Q: What does LDA give for a sheet of MgAl2H8 (P-3m1) (3 layers)?
A: The cleavage energy E_cl is 0.47 J/m².

Q: What does r2SCAN+rVV10 give for Ti2CTe2 (No. 139)?
A: The DOS within ~0.4 eV of E_F is 0.682 states/eV per atom.

Q: What does r2SCAN+rVV10 give for TiVSi4 (No. 22)?
A: The mean atomic volume is 13.2 A^3/atom.

Q: What does rVV10 give for a two-dimensional (2D) nanosheet of FeOCl (No. 59) (1-layer-thick film) (remark: not the ground state)?
A: The ΔE_f is -1.06 eV per atom.

Q: What does r2SCAN+D3(BJ)-ATM give for YSc2N3 (No. 63)?
A: The ΔE_f is -2.11 eV per atom.

Task: estimate the LDA result for the (110) LiPd2Sn surface (No. 225) (8.9 Å thick film).
Answer: DOS within ~0.2 eV of E_F 0.400 states/eV per atom

Q: What does r2SCAN+rVV10 give for the point defect Bi_S (site 3 of 6) in PdZrWS6 (No. 8) (1/18 substitution)?
A: The DOS within ~0.4 eV of E_F is 0.216 states/eV per atom.

Task: estimate the PBEsol result for the (11-20) surface of CdZnS2 (P3m1) (5.9 Å film).
Answer: γ_surf 0.42 J/m²

Q: What does SCAN give for the neutral point defect Vac_Pd (site 1 of 2) in PdSeS (No. 14) (24-atom host supercell, chemical potentials taken from the elemental phases) (remark: doubtful: it includes the strain energy of another functional's geometry)?
A: The ΔE_f is 1.61 eV.

Q: What does PBEsol give for delafossite CuRhO2 (R-3m) (under +3% of biaxial strain in the (0001) plane)?
A: The calculated widest gap in the density of states around E_F is 0.609 eV and the calculated gap between the highest occupied and lowest unoccupied levels is 0.609 eV.
Experiment gives CuRhO2 (R-3m) an optical gap of 1.9 eV (roughly, at an unstated temperature, by diffuse reflectance, on a powder).

Q: What does PBE+D3(BJ) give for the (100) rutile GeO2 surface (No. 136) (8.9 Å thick film)?
A: The E_vac − E_VBM is 8.41 eV.

Task: estimate the PBEsol result for the (11-20) surface of PdNiBi2 (P-3m1) (4.2 Å film).
Answer: mean distance to the closest neighbouring atom 2.580 Å, z_max − z_min of the slab's atomic positions 2.629 Å and minimum distance between any two atoms 2.541 Å

Q: What does RPBE give for the point defect C_N in Ge3N4 (No. 220) (dopant: C, 12.5%) (remark: doubtful: the moment doesn't fit the electron count, so bands are partly filled on this k-mesh)?
A: The total magnetic moment per cell is 0.669 Bohr magnetons and the maximum local spin moment is 0.167 Bohr magnetons.

Q: What does PBE+U give for FeVO4-II (remark: not the ground state)?
A: The magnetic moment is 0.83 Bohr magnetons per atom.

Q: What does PBE+D3(BJ) give for the point defect Si_As (site 1 of 5) in In4Ga2As5Sb (No. 156) (dopant: Si, 6.67%) (remark: doubtful)?
A: The total magnetic moment per cell is 0.004 Bohr magnetons and the maximum local spin moment is 0.000 Bohr magnetons.

Task: estimate the PBEsol result for the (010) surface of Li4Cl3Br (C2/m) (3.6 Å film).
Answer: z_max − z_min of the slab's atomic positions 2.738 Å